Simulation summary

Compound, Space group, System, Method, Remark, Result, measured
titanium dioxide-II, #60, +1.6% uniaxial strain along [001], DFT-HSE06, -, calculated min. direct gap 4.062 eV, "unstrained TiO2 (anatase, I41/amd): smallest direct gap = 3.98 eV (experiment quoted from earlier work)"
wurtzite BeTe, P63mc, -0.75% biaxial strain in the (0001) plane, RPBE, -, average volume per atom 23 Å^3/atom, -
YRbS2, #166, +2% biaxial strain in the (11-20) plane, HSE06@PBE, -, calculated min. direct gap 4.073 eV, -
hexagonal sodium antimonide, -, +0.8% biaxial strain in the (0001) plane, RPBE, -, calculated min. direct gap 0.365 eV, "Na3Sb (hexagonal, P63/mmc): band gap = 1.1 eV (n-type photocathode)"
Li2NbBiO6, R-3, +4.5% biaxial strain in the (0001) plane, DFT-PBE, -, density 5.689 g/cm3; average nearest-neighbour interatomic distance 2.033 Å; minimum distance from O to its nearest neighbors 2.007 Å; distance from O to its farthest first-shell neighbor 2.163 Å; (0001) out-of-plane strain -5.091 %, -
ordered Ge0.5Si0.5C, #156, -, DFT-PBEsol, doubtful: the cell isn't fully relaxed, average volume per atom 12 Å^3/atom, -
ordered W0.75Mo0.25O3, #25, -, DFT-PBEsol, -, formation energy -2.1 eV atom⁻¹, -
YGe2NbO8, #82, +2% uniaxial strain along [100], DFT-PBEsol, -, E_strain 3.284 meV/atom; σ_uniaxial (tensile > 0) 5.274 GPa, -
Ga2Fe6C, #123, -2.4% biaxial strain in the (100) plane, DFT-PBEsol, -, unit-cell edge length c 6.828 Å; density 8.422 g/cm3; average nearest-neighbour interatomic distance 2.132 Å; minimum distance from Ga to its nearest neighbors 2.498 Å; distance from Ga to its farthest first-shell neighbor 2.657 Å; (100) out-of-plane strain 1.870 %, -
Ti2BiKO6, #121, -, DFT (LDA), -, calculated bandgap 2.1 eV, "K0.5Bi0.5TiO3 (alloy, P4mm): optical gap = 3.01 eV (ceramic, direct-gap Tauc plot, UV-visible Tauc plot)"
HfSSe, #156, -, DFT (LDA), without LO-TO splitting, maximum zone-center phonon frequency (no LO-TO splitting) 311 cm^-1, -
Mg4ZrSnO8, P2/m, -, DFT-PBEsol, -, θD from the mean sound velocity 620.3 K, -